Calculated properties

PbSiGe2 (space group F-43m); r2SCAN (remark: doubtful: it includes the strain energy of another functional's geometry); ΔH_f 0.25 eV per atom
Y2Al5GaN8 (space group P4/mmm); PBE (remark: doubtful: it includes the strain energy of another functional's geometry); ΔH_f -0.90 eV per atom
B-vanadia; PBE; ΔH_f -2.23 eV per atom; vs experimental value: V2O5 (Pmmn): formation enthalpy -1550 kJ/mol (298 K, Kubaschewski thermochemical tables)
ScNbSe4 (space group P-6m2, #187); TPSS (remark: doubtful: it includes the strain energy of another functional's geometry); ΔH_f -0.94 eV per atom
Ni2CuInSb (space group P3m1, #156); MACE-MPA-0 (machine-learned potential); ΔH_f -0.11 eV per atom
SnTi3N4Cl4 (space group Cmm2, #35); vdW-DF-cx; ΔH_f -1.50 eV per atom
LiCa2GaO4 (space group P4/mmm, #123); PBE+rVV10L (remark: doubtful: it includes the strain energy of another functional's geometry); ΔH_f -2.16 eV per atom
Ag6InSn (space group P4/mmm, #123); r²SCAN+D3(BJ); ΔH_f 0.00 eV per atom
MgHg5S6 (space group P3m1); PBEsol; ΔH_f -0.38 eV per atom
CdSnO3 (cadmium metastannate) (space group C2/m, #12); r2SCAN (remark: doubtful: it includes the strain energy of another functional's geometry); ΔH_f -1.58 eV per atom
molybdite (molybdic oxide); rev-vdW-DF2; ΔH_f -2.08 eV per atom; vs experimental value: formation enthalpy -745.3 kJ/mol (298 K, Kubaschewski thermochemical tables)
CoZr3Ni2Si3 (space group P3m1); PBE; ΔH_f -0.46 eV per atom
SnPbSi (space group P3m1, #156); PBEsol; ΔH_f 0.25 eV per atom
Hf3SnO8 (space group P4/mmm, #123); PBEsol (remark: doubtful: it includes the strain energy of another functional's geometry); ΔH_f -3.08 eV per atom
Ni6Li6Zn2SnGe (space group Fmm2, #42); PBE; ΔH_f -0.15 eV per atom
TlAlPAs (space group Pmn21, #31); PBEsol; ΔH_f -0.14 eV per atom
ordered PdGe0.5Si0.5 (space group Pmn21, #31); revPBE (remark: doubtful: it includes the strain energy of another functional's geometry); ΔH_f -0.44 eV per atom
AuNiCu4Ga4 (space group P4mm, #99); PBEsol; ΔH_f -0.05 eV per atom
NbMo (space group R-3m); PBE; ΔH_f 0.26 eV per atom
ZrTa3Si4 (space group Pmm2, #25); LDA; ΔH_f -0.36 eV per atom
Ba5Ni2CrO10 (space group I4/mmm, #139); PBE+U; ΔH_f -2.20 eV per atom
Mg4ScNbO8 (space group I-4); PBE; ΔH_f -2.76 eV per atom
Tl2CdSe2O6 (space group R-3m, #166); revTPSS; ΔH_f -0.88 eV per atom
SrCaZr2O6 (space group I-42m, #121); vdW-DF-C09 (remark: doubtful: it includes the strain energy of another functional's geometry); ΔH_f -3.60 eV per atom